DFT results

Calculations on the (110) surface of HoNiBi (space group F-43m) (4.5 Å film) with DFT (r2SCAN) (remark: doubtful: the gap is so narrow that the bands may be crossed or inverted) yield a calculated VBM–CBM gap of 0.1 eV.

With HSE12, we obtain for Co2Pt3Ni4 (space group C2/m) a calculated VBM–CBM gap of 0.0 eV.

With HISS, we obtain for the (110) facet of tetragonal Mo4Cr (space group No. 87) (14.6 Å film) a calculated VBM–CBM gap of 0.0 eV.

Calculations on the (10-10) facet of Ni3Sn-type Ni3In (13.7 Å film) with PBEsol+DMFT yield a calculated VBM–CBM gap of 0.0 eV. Experimentally, bulk Ni3In (P63/mmc) has a band gap of 0 eV (a metal, no gap).

With hybrid DFT (HSE06), we obtain for the (110) surface of CsClF (space group I4/mmm) (12.0 Å film) a calculated VBM–CBM gap of 4.9 eV.

With HSE12+SOC, we obtain for orthorhombic Hf2Zn2Ga (space group No. 65) a calculated VBM–CBM gap of 0.0 eV.

Calculations on triclinic Rb2InBiBr5Cl (space group No. 1) with HLE16 yield a calculated VBM–CBM gap of 2.5 eV.

Calculations on the (001) facet of orthorhombic YbNiGa (space group No. 62) (14.7 Å film) with DFT-PBEsol yield a calculated VBM–CBM gap of 0.0 eV.

With TASK, we obtain for monoclinic In2AlP3 (space group No. 8) a calculated VBM–CBM gap of 2.4 eV.

Calculations on Sc2HfIn (space group P4/mmm) with HSE03+SOC yield a calculated VBM–CBM gap of 0.0 eV.

With DFT (LDA), we obtain for the (110) surface of NpSe (space group Fm-3m) (12.1 Å film) a calculated VBM–CBM gap of 0.0 eV.

Calculations on the (001) facet of orthorhombic Sr2Pb (space group No. 62) (10.1 Å film) with hybrid DFT (HSE06) yield a calculated VBM–CBM gap of 0.2 eV.